rutile-type CaBr2, at 1 GPa
functional: DFT-PBE
effective mass of electrons: 0.80 m_e

AuAg3In3Ga (space group Amm2), -2% biaxial strain in the (010) plane
functional: DFT-PBE
cell length a: 5.122 Å
b-axis lattice constant: 6.487 Å
unit-cell edge length c: 9.823 Å
mass density: 9.511 g/cm³
average nearest-neighbour interatomic distance: 2.906 Å
shortest Au–neighbor distance in the first coordination shell: 2.905 Å

CdB4Sn (space group Pmmm)
functional: DFT (LDA)
computed Eg: 0.00 eV

Ag3Fe (space group Fm-3m)
functional: AM05
density of states within about 0.2 eV of the Fermi energy: 0.752 states/eV per atom
average vF: 3.768 10⁵ m/s
spin polarization P close to the Fermi level: -62.34 %
maximum site-projected spin moment: 3.009 μ_B

Sr2HfNbO6 (space group P4/mmm)
functional: LAK
density of states within about 0.2 eV of the Fermi energy: 0.245 states/eV per atom

RuIr3GeSi3 (space group R3)
functional: DFT-PBEsol
volume: 13.3 Å³/atom

Ga4InN5 (space group R-3m)
functional: DFT-PBEsol
remark: doubtful
total (electronic + ionic) dielectric constant: 63.6

InGaPAs (space group I212121)
functional: DFT-PBE
effective mass of electrons: 0.02 m_e

YGaAl4N6 (space group Cm), (100)-plane biaxial strain: +3%
functional: HSE06@PBE
computed Eg: 3.65 eV

Ce3Hg (space group I4/mmm)
functional: DFT-PBEsol
cell length a: 4.590 Å
unit-cell edge length c: 9.405 Å
mass density: 10.41 g/cm³
average nearest-neighbour interatomic distance: 3.246 Å

Na2IrO3 (space group C2/m), uniaxially strained by +2.25% along [100], zero transverse strain
functional: DFT-PBE
density of states within about 0.4 eV of the Fermi energy: 0.465 states/eV per atom
spin polarization P close to the Fermi level: -40.76 %
maximum site-projected spin moment: 0.605 μ_B
energy difference ΔE with respect to the unstrained lattice: 2.878 meV per atom
applied uniaxial stress (σ > 0 for tension): 4.077 GPa
measured: unstrained Na2IrO3 (C2/m): ordered moment = 0.22 μB (single crystal, for Ir, single-crystal neutron diffraction)

Hf3V2N5 (space group R-3m), (0001)-plane biaxial strain: +3%
functional: DFT-PBEsol
(0001) out-of-plane strain: -2.538 %

Sc2InAl2N5 (space group R-3m), +2% [0001] uniaxial strain
functional: DFT-PBEsol
lowest ω_opt(Γ) (< 0 if imaginary): 104.4 cm⁻¹

Co2NiSi6 (space group Immm)
functional: SCAN
remark: doubtful: it includes the strain energy of another functional's geometry
ΔHf: -0.44 eV per atom

ZrPt2NiSi4 (space group Pm)
functional: DFT-PBE
volume: 15.7 Å³/atom

Co2Ni5Al7 (space group P2/m), (010)-plane biaxial strain: -1.2%
functional: DFT (LDA)
cell length a: 6.266 Å
b-axis lattice constant: 2.848 Å
unit-cell edge length c: 8.893 Å
mass density: 6.347 g/cm³
average nearest-neighbour interatomic distance: 2.433 Å
shortest Al–neighbor distance in the first coordination shell: 2.425 Å